Simulation summary

Calculations on rhombohedral CaCu₂Pd (R3m, rhombohedral) with r2SCAN yield a volume of 18.7 Å³ per atom. Calculations on orthorhombic CHfN₂V₃ (Imm2, orthorhombic) with mTASK yield a density of states within about 0.2 eV of the Fermi level of 0.555 states/eV per atom. Calculations on rhombohedral HfMoS₄ (R3m, rhombohedral) with HSE06+D3(BJ) yield a calculated band gap of 0.00 eV. Calculations on tetragonal Ge₂Sr (I4₁/amd, tetragonal) with LDA yield a formation energy of -0.54 eV per atom. Calculations on hexagonal Ga₂Zr (P6/mmm, hexagonal) (+4.5% shear strain between [0001] and [11-20]) with SOGGA yield a lowest optical phonon at the zone centre (negative if imaginary) of 42.44 cm⁻¹. With PBEsol, we obtain for tetragonal InTa₃ (P4/mmm, tetragonal) (+1.6% uniaxial strain along [001]) a volume of 18.5 Å³ per atom. Calculations on rhombohedral CuLa₂Zn (R3m, rhombohedral) with rVV10 yield an elastic constant C13 of 17.59 GPa, an elastic constant C33 of 29.91 GPa, an elastic constant C44 of 16.43 GPa, a Poisson's ratio (Hill average) of 0.241, a longitudinal speed of sound in a polycrystal of 2.967 km/s and a transverse speed of sound in a polycrystal of 1.732 km/s. Calculations on rhombohedral MoSeTe (R3m, rhombohedral) (-3% biaxial strain in the (0001) plane) with rev-vdW-DF2 yield a calculated smallest direct gap of 1.337 eV. Calculations on cubic Ba₂HfO₆Pd (Fm-3m, cubic) with BEEF-vdW yield a formation energy of -2.46 eV per atom. Calculations on orthorhombic MoNbTa₄ (Amm2, orthorhombic) with r²SCAN+SOC yield a density of states within about 0.4 eV of the Fermi level of 1.133 states/eV per atom and an energy of mixing from Nb5Mo and Ta5Mo in the Cmmm structure of -9.282 meV/atom. Calculations on orthorhombic BaMgSr (Imma, orthorhombic) with vdW-DF2 yield a calculated band gap of 0.00 eV. Calculations on tetragonal BrOSc (P4/nmm, tetragonal) with HSE06 yield a calculated band gap of 4.78 eV. With PBEsol, we obtain for Ag2CdSiSSe3 (Cm) a bulk modulus of 59 GPa. With HSE06, we obtain for tetragonal LiTi₂ (I4/mmm, tetragonal) (on the lattice of Ti2Ag) a lowest optical phonon at the zone centre (negative if imaginary) of 251.7 cm⁻¹. With PBEsol, we obtain for triclinic BrCaI₂K (P1, triclinic) (+1% biaxial strain in the (001) plane) an energy relative to the unstrained cell of 0.601 meV/atom and a mean in-plane stress, positive in tension of 0.237 GPa. With r2SCAN, we obtain for fcc Pd a lattice constant a of 3.909 Å, a density of 11.84 g/cm³, a mean distance to the nearest neighbour of 2.764 Å, a shortest distance from Pd to its first shell of neighbours of 2.764 Å and a longest distance from Pd to its first shell of neighbours of 2.764 Å. Experimentally, Pd (Fm-3m) has a = 3.89 Å (cubic) and a density of 12.03 g/cm³ (293 K). Calculations on cubic CeO₂ (+1.5% biaxial strain in the (111) plane) with LAK yield a volume of 14.0 Å³ per atom. Measurements on unstrained CeO2 (Fm-3m) find a volume of 13.18 Å³/atom (298 K, diffraction). Calculations on monoclinic CdCu₂SSnTe₃ (Cm, monoclinic) (at 0.5 GPa) with HSE06 yield a calculated band gap of 0.80 eV. With rev-vdW-DF2, we obtain for tetragonal CoMn₂Zn (P4mm, tetragonal) (-1.5% biaxial strain in the (100) plane) a density of states within about 0.2 eV of the Fermi level of 1.006 states/eV per atom, a mean Fermi velocity of 1.654 10⁵ m/s, a spin polarisation near the Fermi level of 18.39 % and a largest spin moment on one atom of 3.195 μB. Calculations on H5NBr2 (Imm2) with HSE06+D3 yield a lattice constant a of 5.840 Å, a lattice constant b of 6.130 Å, a lattice constant c of 7.222 Å, a density of 2.298 g/cm³, a mean distance to the nearest neighbour of 1.273 Å and a shortest distance from Br to its first shell of neighbours of 1.491 Å. With PBEsol, we obtain for CsMgAs (P4/nmm) an electron effective mass of 0.38 electron masses. With PBEsol, we obtain for tetragonal BeCd₂MgTe₄ (P-42m, tetragonal) (+0.8% biaxial strain in the (001) plane) (remark: without LO-TO splitting) a highest zone-center phonon of 407 cm⁻¹. With rVV10, we obtain for TaS2 (P-3m1) (on the lattice of TaSe2) (remark: without LO-TO splitting) a highest zone-center phonon of 335 cm⁻¹. In the lab, unstrained TaS2 (2H, P63/mmc) shows a highest zone-centre phonon of 404 cm⁻¹ (single crystal, 300 K, Raman spectroscopy). Calculations on rhombohedral Cu₂InSn₄ (R-3m, rhombohedral) with HSE12 yield a volume of 23.1 Å³ per atom. Calculations on tetragonal B₃CPd₈ (P422, tetragonal) with r2SCAN (remark: without LO-TO splitting) yield a highest zone-center phonon of 410 cm⁻¹. Calculations on tetragonal CuHfPdPt (I-4m2, tetragonal) with PBEsol yield an elastic constant C13 of 167.0 GPa, an elastic constant C33 of 302.8 GPa, an elastic constant C44 of 97.51 GPa, a Drude plasma energy (mean over directions) of 4.734 eV, a Drude plasma energy (in the basal plane) of 4.183 eV and a Drude plasma energy (along c) of 5.678 eV. With HSE06, we obtain for cubic Li₃TaTe₄ (P-43m, cubic) a volume of 36.7 Å³ per atom. With r²SCAN+D3(BJ)-ATM, we obtain for BaZnCdO3 (Imm2) a highest zone-centre vibration of the computed cell of 557.6 cm⁻¹ and an energy of mixing from BaZn2O3 and BaCd2O3 in the Immm structure of 25.44 meV/atom. With SevenNet-0 (machine-learned potential), we obtain for hexagonal Cu₅Mg (P6/mmm, hexagonal) a shear modulus (Hill average) of 36.47 GPa, a Young's modulus (Hill average) of 98.67 GPa, an elastic constant C11 of 153.0 GPa, an elastic constant C12 of 83.05 GPa, an elastic constant C13 of 84.98 GPa and an elastic constant C33 of 202.1 GPa. With r2SCAN, we obtain for cubic inverse perovskite Ca₃OSi a volume of 20.7 Å³ per atom. In the lab, Ca3OSi (Pnma) shows a volume of 20.98 Å³/atom (diffraction). With r2SCAN, we obtain for ZnSb2 (I4122) a lowest optical phonon at the zone centre (negative if imaginary) of 50.11 cm⁻¹. Calculations on Cu3Au-type MnPt₃ with PBEsol+SOC yield a density of states within about 0.2 eV of the Fermi level of 0.860 states/eV per atom, a largest spin moment on one atom of 3.698 μB and a largest orbital moment on one atom, in size of 0.018 μB. When it is measured, the ordered moment is 3.6 μB (Cu3Au type, for Mn, 77 K, neutron diffraction and magnetization).